Calculated properties

HgCdC<sub>4</sub>N<sub>4</sub>S<sub>4</sub> (I-4, tetragonal), +1.5% [100] uniaxial strain
functional: DFT-PBEsol
remark: without LO-TO splitting
top zone-centre optical mode: 2161 cm-1
expt.: unstrained HgCdC4N4S4 (I-4): highest zone-centre phonon = 2120 cm⁻¹ (FTIR absorption)

AgCu (P6<sub>3</sub>/mmc, hexagonal)
functional: BLYP
remark: without LO-TO splitting
top zone-centre optical mode: 228 cm-1

CdHg<sub>2</sub>ZnTe<sub>4</sub> (P-4m2, tetragonal), +2% isotropic strain within the (110) plane
functional: DFT-PBEsol
remark: without LO-TO splitting
top zone-centre optical mode: 171 cm-1

BaSrS2O8 (R-3), at 10 GPa
functional: PET-MAD-S 1.6+D3(BJ) (machine-learned potential)
remark: without LO-TO splitting
top zone-centre optical mode: 1180 cm-1

BaIr2BP (I4mm)
functional: SevenNet-l3i5 (machine-learned potential)
remark: without LO-TO splitting
top zone-centre optical mode: 578 cm-1

graphite (carbon) (P6<sub>3</sub>/mmc, hexagonal)
functional: GFN1-xTB (tight binding)
remark: without LO-TO splitting
top zone-centre optical mode: 1511 cm-1
expt.: highest zone-centre phonon = 1588 cm⁻¹ (hexagonal graphite, 298 K, E1u mode, infrared-active, infrared reflectance)

Ba4N2HBr (R-3m)
functional: r²SCAN+D3(BJ)-ATM
remark: without LO-TO splitting
top zone-centre optical mode: 744 cm-1

CaLa<sub>2</sub>Ga<sub>3</sub> (P4/mmm, tetragonal), -2.4% [001] uniaxial strain
functional: DFT-PBEsol
remark: without LO-TO splitting
top zone-centre optical mode: 183 cm-1

hexagonal iron monotelluride (P6<sub>3</sub>/mmc, hexagonal)
functional: DFT-PBEsol
remark: without LO-TO splitting
top zone-centre optical mode: 208 cm-1

HfTiAu (P4/nmm, tetragonal)
functional: DFT-PBEsol
remark: without LO-TO splitting
top zone-centre optical mode: 300 cm-1

BaCu2 (P6/mmm)
functional: DFT-HSE06
remark: without LO-TO splitting
top zone-centre optical mode: 133 cm-1

Ti3Ni (Pm-3n)
functional: DFT-HSE06
remark: without LO-TO splitting
top zone-centre optical mode: 291 cm-1

Cd<sub>6</sub>Te<sub>5</sub>Se (Cm, monoclinic), +2.25% isotropic strain within the (010) plane
functional: MACE-MPA-0 (machine-learned potential)
remark: without LO-TO splitting
top zone-centre optical mode: 153 cm-1

MgLa2GeO6 (R-3)
functional: DFT-PBEsol
remark: without LO-TO splitting
top zone-centre optical mode: 707 cm-1

RbYLuF<sub>7</sub> (Amm2, orthorhombic)
functional: DFT-r2SCAN
remark: without LO-TO splitting
top zone-centre optical mode: 515 cm-1

infinite-layer LaNiO<sub>2</sub>
functional: SevenNet-0 (machine-learned potential)
remark: without LO-TO splitting
top zone-centre optical mode: 427 cm-1

Pb5S4Te (P3m1)
functional: DFT-r2SCAN
remark: without LO-TO splitting
top zone-centre optical mode: 248 cm-1

BeZn2CdSeTe3 (Pm), at 4 GPa
functional: DFT-r2SCAN
remark: without LO-TO splitting
top zone-centre optical mode: 496 cm-1

SrCaCdAsSb (Cmc21), -1% uniaxial strain along [100]
functional: MACE-MPA-0 (machine-learned potential)
remark: without LO-TO splitting
top zone-centre optical mode: 200 cm-1

Zr<sub>3</sub>Cu<sub>2</sub> (I4/mmm, tetragonal), at p = 4 GPa
functional: DFT-r2SCAN
remark: without LO-TO splitting
top zone-centre optical mode: 239 cm-1

Co<sub>3</sub>PtGeSi<sub>3</sub> (R3, rhombohedral)
functional: PET-OMat-S (machine-learned potential)
remark: without LO-TO splitting
top zone-centre optical mode: 379 cm-1

HgTl<sub>2</sub>PbBr<sub>4</sub> (C2/m, monoclinic), -2.25% isotropic strain within the (010) plane
functional: DFT-r2SCAN
remark: without LO-TO splitting
top zone-centre optical mode: 131 cm-1

SrCaI<sub>4</sub> (P2/m, monoclinic), ε<sub>biax</sub> = +2% in the (100) plane, all other strains zero
functional: r²SCAN+D3(BJ)
remark: without LO-TO splitting
top zone-centre optical mode: 185 cm-1

CsK<sub>2</sub>ScP<sub>2</sub>O<sub>8</sub> (P-3m1, trigonal), +2.4% strain along the [11-20] axis, no transverse cell relaxation
functional: DFT-r2SCAN
remark: without LO-TO splitting
top zone-centre optical mode: 1152 cm-1